Sr2BaAl (space group P4mm)
functional: r2SCAN+SOC
mean atomic volume: 45.6 A^3/atom

MoTa2 (space group P4/nmm)
functional: r²SCAN
mean atomic volume: 17.1 A^3/atom

AsGaHRb (space group P3m1)
functional: GGA-PBEsol
mean atomic volume: 22.3 A^3/atom

BaBiK (space group F-43m)
functional: r²SCAN
mean atomic volume: 48.9 A^3/atom

Nb (space group Im-3m), uniaxially strained by -1.5% along [001]
functional: MEAM (force field)
mean atomic volume: 17.9 A^3/atom
lab value: unstrained Nb (Im-3m): volume 18.07 Å³/atom (diffraction)

LiAgS (space group F-43m)
functional: HSEsol
mean atomic volume: 17.2 A^3/atom

Al5RhRu4 (space group P4/m)
functional: r²SCAN
mean atomic volume: 13.2 A^3/atom

ordered Zr0.5Ti0.5TaMo3 (space group Amm2), (001)-plane biaxial strain: -0.5%
functional: r²SCAN
mean atomic volume: 16.6 A^3/atom

Cu3S3SeV (space group R3m)
functional: r²SCAN
mean atomic volume: 20.0 A^3/atom

rock-salt FNa (space group Fm-3m), (111)-plane biaxial strain: +1.5%
functional: PBEsol+D3
mean atomic volume: 12.4 A^3/atom
lab value: unstrained FNa (Fm-3m): volume 12.49 Å³/atom (341 K, diffraction)

Mo (space group Im-3m), (111)-plane biaxial strain: -0.8%
functional: EAM (force field)
mean atomic volume: 15.5 A^3/atom
lab value: unstrained Mo (Im-3m): volume 15.57 Å³/atom (diffraction)

ScHfIr2 (space group C2/m)
functional: HISS
mean atomic volume: 16.8 A^3/atom